{"formula": "Bi3Te4", "sg": "R-3m", "xc": "r2SCAN+D4", "formation energy per atom [eV per atom]": -0.19}
{"formula": "Be4SeO7", "sg": "F-43m", "xc": "HSE06 hybrid DFT", "computed VBM–CBM gap [eV]": 2.02}
{"formula": "Rb2AsTe2", "sg": "C2/m", "xc": "r2SCAN meta-GGA", "computed VBM–CBM gap [eV]": 1.47}
{"formula": "LaLuTe2", "sg": "R-3m", "xc": "r2SCAN+rVV10", "formation energy per atom [eV per atom]": -1.57}
{"formula": "Sc2GeS5", "sg": "Imm2", "xc": "r2SCAN meta-GGA", "atomic volume [Å³/atom]": 21.8}
{"formula": "SnO (stannous oxide)", "sg": "P31c", "experimental value": "SnO (P4/nmm): volume 17.46 Å³/atom (diffraction)", "xc": "r2SCAN+rVV10", "atomic volume [Å³/atom]": 17.6}
{"formula": "3R-boron nitride", "case": "carriers: holes", "xc": "a thermal average over PBEsol's bands (fitted to HSE06's)", "conductivity effective mass of holes from the HSE06 band structure [m₀]": 0.904}
{"formula": "SiO2", "sg": "P21", "xc": "r2SCAN meta-GGA", "maximum on-site magnetic moment [Bohr magnetons]": 1.73, "volume magnetization μ0M [T]": 0.30, "energy of the lowest non-ferromagnetic order relative to the ferromagnetic state [meV per magnetic atom]": 4}
{"formula": "B2 PdBe", "case": "spin-orbit: if heavy", "xc": "isotropic Eliashberg theory in r2SCAN", "Tc (iso. Eliashberg, r2SCAN, incl. any SOC correction) [K]": 0.6}
{"formula": "TlBa2PbO6", "sg": "C2/m", "xc": "r2SCAN+rVV10", "transport spin polarization (negative if minority spins dominate) [%]": 0.00, "Fermi velocity (RMS average) [10⁵ m/s]": 3.97, "smallest principal value of the plasma frequency tensor [eV]": 2.62, "product of bulk resistivity and electron mean free path [10⁻¹⁶ Ω m²]": 26.8, "product of bulk resistivity and mean free path along the most favourable axis [10⁻¹⁶ Ω m²]": 24.9, "resistivity × electron MFP, worst axis [10⁻¹⁶ Ω m²]": 28.5}
{"formula": "MgIn", "sg": "I41/a", "case": "(310) surface", "xc": "r2SCAN meta-GGA", "WF [eV]": 3.90}
{"formula": "Ir2Ga3", "sg": "Pbcn", "xc": "r2SCAN meta-GGA", "total magnetic moment per atom [μ_B/atom]": 0.00}